The (10-10) surface of wurtzite CuCl (P63mc) (9.9 Å film) was studied in PBE, where its VBM depth below vacuum equals 5.44 eV. Within PBE, the (11-20) face of hexagonal molybdenum phosphide (MoP) (P-6m2) (film thickness 14.6 Å) is found to have a mean NN distance of 2.436 Å, a film thickness (nucleus to nucleus) of 13.25 Å and a separation of the closest pair of atoms of 2.376 Å. Within PET-MAD-S 1.6+D3(BJ) (machine-learned potential), monoclinic Pt<sub>2</sub>TiS<sub>2</sub>Se<sub>4</sub> (Cm) is found to have a softest optical mode frequency at q = 0 (negative if unstable) of 67.06 1/cm. A neutral vacancy on the As sublattice in trigonal In<sub>3</sub>P<sub>2</sub>As (P3m1) (24-atom supercell) was studied in PBEsol, where its mean radial shift ⟨Δr⟩ of the defect's first neighbours (negative if inward) equals -0.192 Å and its maximum atomic displacement in the host lattice equals 0.338 Å. The (010) face of monoclinic HZO (HfZrO<sub>4</sub>) (Pc) (film thickness 15.7 Å) was studied in PBEsol, where its E<sub>surf</sub> equals 1.54 J/m2. Within HSE06, the (010) surface of SnGeTe2 (Cm) (4.3 Å film) is found to have a VBM depth below vacuum of 4.60 eV. Within HSE06@PBE, orthorhombic ZnMgTe<sub>2</sub>(110) (Pmc2<sub>1</sub>) (film thickness 11.6 Å) is found to have a theoretical smallest valence-to-conduction band gap at the same k-point of 2.718 eV. A Ti substitutional on Fe (site 2 of 2) in rhombohedral Fe<sub>2</sub>BiLaO<sub>6</sub> (R3) (with 12.5% titanium) was studied in vdW-DF-cx, where its electronic density of states near the Fermi level (within about 0.4 eV) equals 0.378 states/eV per atom, its degree of spin polarisation around E<sub>F</sub> equals -91.45 %, its net spin magnetic moment per cell equals 21.99 μ_B and its largest local magnetic moment (spin contribution) equals 3.581 μ_B. Within PBE, monoclinic Al<sub>3</sub>GaB<sub>2</sub>As<sub>4</sub>P<sub>2</sub> (Cm) is found to have a mass per unit volume of 3.868 g/cc, a mean NN distance of 2.215 Å, a unit-cell edge length a of 14.18 Å, a unit cell dimension b of 3.725 Å, a lattice parameter c of 8.984 Å and a conventional-cell β of 105.0 deg. Within WC, double perovskite MoZnBa<sub>2</sub>O<sub>6</sub>(110) (film thickness 11.6 Å) is found to have a VBM depth below vacuum of 5.31 eV. Within PBEsol, a Mo substitutional on Ta in trigonal NbTaC<sub>2</sub> (P3m1) (substituted fraction x = 1/9) is found to have a unit-cell edge length a of 3.018 Å, a lattice parameter c of 5.715 Å, a mean dopant–neighbour distance over the 6 closest atoms of 2.225 Å and a relative change in volume per atom of -0.593 %. The (001) surface of HfGeO4 (I41/a) (10.4 Å film) was studied in HSE06@PBE, where its CBM depth below vacuum equals 3.23 eV. Within PBE, C40 niobium digermanide is found to have a volume of 16.4 A^3/atom. Within revPBE+D3(BJ), a two-dimensional crystal of monoclinic InTeI (P2<sub>1</sub>/c) (layer number N = 1) is found to have a VBM depth below vacuum of 5.76 eV. The (11-20) surface of GaAlNAs (P3m1) (5.4 Å film) was studied in PBE, where its CBM depth below vacuum equals 4.62 eV. A Bi substitutional on Te (site 1 of 3) in monoclinic Sn<sub>4</sub>Ge<sub>2</sub>Se<sub>3</sub>Te<sub>3</sub> (Pm) (substituted fraction x = 1/6) was studied in RPBE (remark: doubtful: it includes the strain energy of another functional's geometry), where its substitutional energy equals 1.02 eV. Within PBE, a (0001)-oriented slab of lithium bismuthide (Li<sub>3</sub>Bi) (~8 Å thick) is found to have a unit-cell edge length a of 4.800 Å, a mean NN distance of 2.728 Å and an out-of-plane distance between the outermost atoms of 6.648 Å. Within r2SCAN, a neutral Si vacancy in Pt4GeSi (C2/m) (24-atom cell, from the pure elements) is found to have a defect formation energy of 3.10 eV. Sr substituting for Sc (site 2 of 2) in YSc2AlN4 (P2/m) (1 in 8) was studied in PBE, where its theoretical E<sub>gap</sub> (HOMO-LUMO) equals 0.000 eV. A B substitutional on Zn (site 1 of 2) in trigonal Zn<sub>5</sub>BeO<sub>6</sub> (P31m) (with 6.67% boron) was studied in PBE, where its unit-cell edge length a equals 5.463 Å, its lattice parameter c equals 5.087 Å, its mean dopant–neighbour distance over the 4 closest atoms equals 1.534 Å and its relative change in volume per atom equals -3.090 %. Within PBEsol, stishovite (silica) is found to have a theoretical band gap of 5.32 eV. In the lab, SiO2 (P42/mnm) shows an optical gap of 8.75 eV (single crystal, 290 K, optical absorption threshold). Within PBE, rock-salt sodium bromide(110) (film thickness 4.2 Å) (remark: doubtful: it includes the strain energy of another functional's geometry) is found to have an E<sub>surf</sub> of 0.21 J/m2. As measured, NaBr (Fm-3m) has a surface energy of 0.178 J/m² ((001) face, extrapolated to 0 K, cleavage or contact angle). A two-dimensional crystal of monoclinic GaIn<sub>5</sub>Se<sub>6</sub> (Cm) (layer count 2) was studied in HSE06@PBE, where its theoretical smallest valence-to-conduction band gap at the same k-point equals 1.725 eV. A Cu substitutional on Li (site 2 of 2) in rhombohedral ZrLi<sub>2</sub>TeO<sub>6</sub> (R3) (substituted fraction x = 1/8) was studied in PBE, where its substitutional energy equals 3.46 eV.